Calculated properties

crystal, symmetry, measured, theory, remark, highest optical phonon frequency at Γ [cm^-1]
calcium dichloride (CaCl2), Fm-3m, -, PBE0, without LO-TO splitting, 192
rhombohedral lithium metaniobate, R3c, "LiNbO3 (R-3): highest zone-centre phonon 738 cm⁻¹ (powder, Raman scattering)", HSE, without LO-TO splitting, 915